Calculated properties

Task: estimate the revTPSS result for rhombohedral P2 Pb1 Ru1 (R3m) (at p = 8 GPa).
Answer: density of states within about 0.2 eV of the Fermi level 0.549 states/eV per atom and mean Fermi velocity 4.736 10⁵ m/s

Task: estimate the SevenNet-l3i5 (machine-learned potential) result for orthorhombic La1 O6 Pb2 Ta1 (Amm2) (remark: without LO-TO splitting).
Answer: highest zone-center phonon 806 cm-1

Q: What does PBE+D3 give for hexagonal Ba1 S1 (P63/mmc)?
A: The lowest optical phonon at the zone centre (negative if imaginary) is 49.77 cm⁻¹.

Q: What does RPBE give for orthorhombic Fe1 Mn1 Ni1 Pt1 (Pmm2) ((010) plane strained biaxially by +3%) (remark: doubtful)?
A: The density of states within about 0.4 eV of the Fermi level is 0.900 states/eV per atom and the largest spin moment on one atom is 3.657 μB.

Task: estimate the DFT-PBE result for tetragonal Fe1 Mn1 Ta2 (P4/mmm).
Answer: density 13.68 g/cm³, mean distance to the nearest neighbour 2.650 Å, lattice constant a 3.068 Å, lattice constant c 6.098 Å and mean distance from the Ta site to its 8 nearest neighbours 2.651 Å

Task: estimate the DFT-PBEsol result for AlB3N2P2 (Cm).
Answer: calculated band gap 0.66 eV

Task: estimate the DFT-r2SCAN result for orthorhombic Ag3 Al4 (Amm2).
Answer: calculated band gap 0.00 eV

Q: What does DFT-PBE give for m-HfO2 ([001]–[010] shear strain: +1.8%)?
A: The mean distance to the nearest neighbour is 2.079 Å, the shortest distance from Hf to its first shell of neighbours is 2.042 Å and the longest distance from Hf to its first shell of neighbours is 2.283 Å.

Task: estimate the DFT-r2SCAN result for cubic Ba1 O6 Sn1 Sr1 Zr1 (F-43m).
Answer: volume 14.1 Å³/atom

Q: What does DFT-PBEsol give for a sheet of WNbTe4 (+1% biaxial strain in its plane)?
A: The density of states within about 0.2 eV of the Fermi level is 0.351 states/eV per atom, the energy relative to the unstrained cell is 2.361 meV/atom and the mean in-plane stress, positive in tension is 1.143 N/m.

Task: estimate the PET-OMAD-S (machine-learned potential) result for rhombohedral ordered Hg0.5Zn0.5S (R3m).
Answer: volume 22.1 Å³/atom

Task: estimate the PBE+D3(BJ) result for W2MoReS8 (Pmm2) (+1.5% uniaxial strain along [100]).
Answer: density of states within about 0.4 eV of the Fermi level 0.243 states/eV per atom, energy relative to the unstrained cell 2.216 meV/atom and uniaxial stress, positive in tension 2.563 GPa

Q: What does GFN1-xTB (tight binding) give for hexagonal Pb1 Te1 (P63/mmc) ((0001) plane strained biaxially by -1.5%)?
A: The volume is 29.8 Å³/atom.
Experimentally, unstrained Pb1 Te1 (Fm-3m) has a volume of 29.18 Å³/atom (diffraction).

Q: What does DFT-PBEsol give for orthorhombic Mo1 Ni2 Ru1 (Pmmm) (lattice fixed to that of MoFeNi2)?
A: The density of states within about 0.4 eV of the Fermi level is 1.137 states/eV per atom.

Q: What does DFT (LDA) give for CoNiCu (P3m1)?
A: The density of states within about 0.2 eV of the Fermi level is 1.042 states/eV per atom, the mean Fermi velocity is 2.986 10⁵ m/s, the spin polarisation near the Fermi level is -63.08 % and the largest spin moment on one atom is 1.432 μB.

Q: What does rigid-ion Morse (force field) give for MgSiO3 (C2/m) (+0.75% uniaxial strain along [010])?
A: The volume is 10.2 Å³/atom.
Experimentally, unstrained MgSiO3 (Pbca) has a volume of 10.41 Å³/atom (diffraction).